- Ca4TeSeF4 (No. 65), +3% (001) biaxial strain: optPBE-vdW volume 19.7 A^3/atom
- Li2O (No. 62), uniaxial strain ∥ [010]: +1%, transverse dimensions constant: HISS theoretical VBM–CBM gap 8.48 eV; vs measured: unstrained Li2O (Fm-3m): band gap 8.0 eV